Calculated properties

Hf3AuCu2Zn3 (P-62m, hexagonal) by MACE-MPA-0 (machine-learned potential) (remark: doubtful: it relaxed to a cell whose proportions differ from the given one's by over 8%) → lowest zone-center optical phonon frequency (negative if imaginary) 70.66 1/cm
Mg2Rh (I4/mmm, tetragonal), (110) face, 11.2 Å slab by r2SCAN+rVV10 → E_vac − EF 4.18 eV
Sn3Si3N8 (Pm, monoclinic) by MS2 → computed band gap 1.60 eV
Mg2Ga (R32, rhombohedral), (10-10) face, 9.2 Å slab by HSE12 → computed band gap 0.00 eV
IrCo4Al5 (Cmmm), (100) surface, 8.1 Å film by HISS → computed band gap 0.00 eV
Ti2IrCo (R-3m, rhombohedral), Zr_Ti, substitution level 1/16 by r²SCAN → N(E) within ~0.4 eV of EF 0.512 states/eV per atom, total magnetic moment per cell 0.082 Bohr magnetons, largest atomic spin magnetic moment 1.577 Bohr magnetons
CuBC4N4 (P-43m, cubic), Ru_Cu, substitution level 1/4 by MACE-MPA-0 (machine-learned potential) → energy of substitution 2.75 eV
Ga2S2Te (I41md, tetragonal), P_Ga, substitution level 1/12 by HSE → energy of substitution 2.64 eV
NbWIr6 (P-6m2, hexagonal), neutral H_i, 24-atom supercell, elemental reference states by SG4 (remark: doubtful: it includes the strain energy of another functional's geometry) → formation enthalpy 0.62 eV
TaVB4 (P6/mmm) by PBEsol+DMFT → maximum long-time d-shell magnetic moment in the paramagnetic phase 0.220 Bohr magnetons, maximum short-time (τ = 0) d-shell moment 1.793 Bohr magnetons, quasiparticle mass enhancement 1/Z 1.173
TiRhCoZn (F-43m), (110) surface, 6.2 Å film by GGA-PBEsol → N(E) within ~0.2 eV of EF 0.655 states/eV per atom
ZrAgAl (P63/mmc, hexagonal), (11-20) face, 6.8 Å slab by MS0 → N(E) within ~0.2 eV of EF 0.991 states/eV per atom
YCuSb2 (P4/nmm, tetragonal), (100) face, 10.6 Å slab by rev-vdW-DF2 → N(E) within ~0.2 eV of EF 0.363 states/eV per atom
Y2V2O7 (C2/m, monoclinic), (110) face, 10.7 Å slab by r²SCAN → ionization potential 3.25 eV
BaSn5Te6 (C2/m, monoclinic), (010) face, 13.6 Å slab by HSE (remark: doubtful: it includes the strain energy of another functional's geometry) → specific surface energy 0.25 J m⁻²
δ′-Ti2N (I41/amd, tetragonal), (101) face, 3.7 Å slab by HSE (remark: doubtful: the k-mesh, or the interpolation on it, may be too coarse) → E_vac − EF 2.80 eV
zircon-type ScVO4 (I41/amd), Pb substituting for Sc, 1 in 6 by HSE → computed largest gap near EF 1.631 eV, computed energy gap between occupied and unoccupied states 0.706 eV, total magnetic moment per cell 1 Bohr magnetons, largest atomic spin magnetic moment 0.244 Bohr magnetons; vs measured: undoped ScVO4 (I41/amd): optical gap 3.49 eV (77 K, lowest band of the luminescence excitation spectrum)
Ca3Ag3Ga (P-1, triclinic), Al_Ga, substitution level 1/4 by GGA-PBEsol → cell length a 4.375 Å, cell length b 5.919 Å, lattice parameter c 14.33 Å, average bond length at the dopant site (4 nearest neighbors) 2.621 Å, relative change in volume per atom 0.267 %
LaZnAsN (P63mc), (11-20) surface, 6.0 Å film by DFT-LDA → N(E) within ~0.2 eV of EF 0.935 states/eV per atom
NaBa3SbO6 (R-3c, rhombohedral), neutral Va_Ba, supercell size: 44 atoms by r²SCAN → total magnetic moment per cell 2 Bohr magnetons, largest atomic spin magnetic moment 0.165 Bohr magnetons
γ-Ni, Hf_Ni, substitution level 1/27 by r²SCAN (remark: doubtful) → energy of substitution -0.81 eV
Hf2Mo3Si4 (P21/c, monoclinic), (100) face, 12.5 Å slab by HISS → N(E) within ~0.2 eV of EF 0.368 states/eV per atom
Sc3Pt2Ag3 (P-62m, hexagonal), (10-10) face, 6.3 Å slab by SG4 (remark: doubtful) → N(E) within ~0.2 eV of EF 0.768 states/eV per atom
SrPdAuAs2, (100)-oriented slab, film thickness ~9 Å, plane indexed on the ordered lattice, Cu replacing the outermost Au atoms by GGA-PBEsol → nearest-neighbor distance averaged over all atoms 2.605 Å, distance between the outermost atomic planes 6.814 Å, separation between a replacement atom and the closest atom in the rest of the thin film 2.415 Å